Calculated properties

- InAu2Sb (No. 123): HISS calculated band gap 0.00 eV
- Cd8SeTe7 (No. 160), Cl dopant on a Te site (Cl_Te) (site 5 of 7), 14.3% Cl: TASK (remark: doubtful) net spin moment of the cell 0.111 μB, largest spin moment on one atom 0.039 μB
- CsRbBr2F2 (I4mm), (100) surface, 6.2 Å film: r²SCAN electron affinity 3.62 eV
- MgSc4C2S (No. 187): rev-vdW-DF2 density of states within about 0.4 eV of the Fermi level 0.500 states/eV per atom
- TiS2I2 (No. 2), nanosheet, 2 layers: HISS calculated band gap 2.12 eV
- (0001)-oriented Pt3In surface (No. 194), 11.5 Å film: OFR2 work function 5.04 eV
- (110)-oriented Hf2MoPd surface (No. 225), 4.6 Å film: HSE (remark: doubtful: it includes the strain energy of another functional's geometry) surface energy 2.05 J/m2
- La2Pt4CuSi3 (No. 21), neutral vacancy on the La sublattice (V_La), 40-atom cell, from the pure elements: GGA-PBEsol formation energy 4.86 eV
- Pd2InF8 (C2/m), neutral F vacancy (site 3 of 3), 33-atom cell: r2SCAN+SOC (remark: doubtful: the average over energy may be far from the value at the Fermi level itself, and can even change the other way) density of states within about 0.4 eV of the Fermi level 0.254 states/eV per atom
- MnCo5Ge3 (No. 193): BEEF-vdW (remark: not the ground state) density of states within about 0.4 eV of the Fermi level 1.080 states/eV per atom, spin polarisation near the Fermi level -30.14 %, largest spin moment on one atom 2.659 μB
- (110)-oriented Y2ZnAl surface (No. 225), 12.6 Å film: r²SCAN density of states within about 0.2 eV of the Fermi level 0.899 states/eV per atom
- ZrSe2I2 (C2/m), sheet, 4 layers: HSE06+D3 mean distance to the nearest neighbour 2.649 Å, height between the outermost atoms 25.88 Å, mean spacing of the layers 7.207 Å
- Ge5Si9C2 (Pmm2), neutral Cu interstitial, 32-atom cell: HSE density of states within about 0.4 eV of the Fermi level 0.102 states/eV per atom
- Lu3InS2O4 (No. 1): GGA-PBEsol (remark: doubtful) hole mass (harmonic mean over directions) 2.305 m_e
- Pb2CdSeTe2 (P3m1), (11-20) surface, 6.6 Å film: HISS calculated band gap 1.27 eV
- KRhSe2 (No. 164): r²SCAN calculated band gap 1.08 eV
- ScTiIr, (001) film, about 8 Å thick (on the ordered crystal's own axes), with Zr for the outermost Sc: GGA-PBEsol work function 3.45 eV
- rock-salt hafnium monoboride: r²SCAN calculated band gap 0.00 eV; vs experiment: band gap = 0 eV (cubic, a metal, no gap)
- MnIr3Al2 (No. 123), neutral vacancy on the Al sublattice (V_Al), 24-atom cell: TM density of states within about 0.4 eV of the Fermi level 0.524 states/eV per atom, spin polarisation near the Fermi level -3.01 %, net spin moment of the cell 0.410 μB, largest spin moment on one atom 3.481 μB
- Ba3YHf2O9 (P-3m1), neutral Hf vacancy, 30-atom cell: MVS density of states within about 0.4 eV of the Fermi level 0.986 states/eV per atom
- Cd4HgSe5 (No. 160): GGA-PBEsol bulk modulus 52 GPa
- Cs2AgBiCl6 (cesium silver bismuth chloride) (No. 87): PET-OMAD-S (machine-learned potential) volume 30.4 Å³/atom; vs experiment: Cs2AgBiCl6 (Fm-3m): volume = 31.43 Å³/atom (293 K, diffraction)
- Ga2AlBAs4 (No. 8): r²SCAN calculated widest gap near the Fermi level 0.804 eV, calculated gap between filled and empty levels 0.804 eV
- (010)-oriented Pt6Cu5Al surface (No. 65), 11.7 Å film: GGA-PBEsol work function 5.20 eV